Relaxed structures from a DFT study of ZnO (P63mc) with Ge on 2.78% of the Zn sites (1.2×10²¹ cm⁻³); periodic array of neutral dopants, at the undoped r2SCAN lattice

They can include metastable forms, forms that only their symmetry keeps from distorting, and reference structures, such as a clean host or a free molecule. Many lattices were held, and may come from another functional.

A doped cell (1 Ge, 36 O and 35 Zn atoms), relaxed in r2SCAN on the undoped crystal's lattice:
72
Lattice="9.7064 0 0 4.8532 8.406 0 0 0 10.4233" pbc="T T T"
Zn 6.448 1.844 0
Zn 4.821 4.662 0
Ge 12.752 7.362 0.035
Zn 9.712 1.786 0.059
Zn 6.403 7.518 0.059
O 3.245 1.873 1.965
O 6.49 1.871 1.974
O 9.731 1.865 2.021
O 4.866 4.685 1.974
O 8.085 4.668 1.965
O 11.333 4.675 1.951
O 6.48 7.495 2.021
O 9.715 7.477 1.951
O 13.035 7.526 1.954
Zn 4.861 0.939 2.586
Zn 3.244 3.74 2.586
Zn 6.478 3.74 2.618
Zn 9.705 3.75 2.588
Zn 8.1 6.53 2.588
Zn 11.34 6.547 2.555
Zn 1.646 0.95 2.656
Zn 8.103 0.988 2.658
Zn 4.907 6.523 2.658
O 11.331 6.542 4.524
O 1.623 0.937 4.625
O 8.087 0.935 4.617
O 4.862 0.954 4.559
O 3.257 3.734 4.559
O 6.469 3.735 4.599
O 9.69 3.728 4.561
O 4.853 6.537 4.617
O 8.074 6.527 4.561
Zn 11.323 4.657 5.141
Zn 9.694 7.478 5.141
Zn 3.25 1.876 5.223
Zn 6.466 1.871 5.24
Zn 9.71 1.882 5.243
Zn 4.853 4.664 5.24
Zn 8.094 4.673 5.229
Zn 6.485 7.468 5.243
Zn 12.931 7.465 5.213
O 11.323 4.603 7.091
O 9.648 7.504 7.091
O 3.238 1.87 7.197
O 6.48 1.859 7.225
O 9.687 1.855 7.217
O 4.85 4.682 7.225
O 8.088 4.669 7.201
O 12.897 7.446 7.196
O 6.45 7.462 7.217
Zn 11.255 6.498 7.708
Zn 1.618 0.934 7.812
Zn 4.847 0.913 7.81
Zn 8.089 0.909 7.826
Zn 3.214 3.741 7.81
Zn 6.478 3.74 7.828
Zn 4.832 6.551 7.826
Zn 9.718 3.754 7.856
Zn 8.111 6.539 7.856
O 10.599 6.119 9.441
O 1.622 0.936 9.792
O 4.843 0.9 9.795
O 9.592 3.574 9.815
O 3.201 3.744 9.795
O 6.422 3.708 9.808
O 7.891 6.52 9.815
O 8.1 0.777 9.871
O 4.723 6.627 9.871
Zn 3.238 1.869 10.408
Zn 11.222 4.601 10.391
Zn 8.075 4.662 10.397
Zn 9.596 7.418 10.391
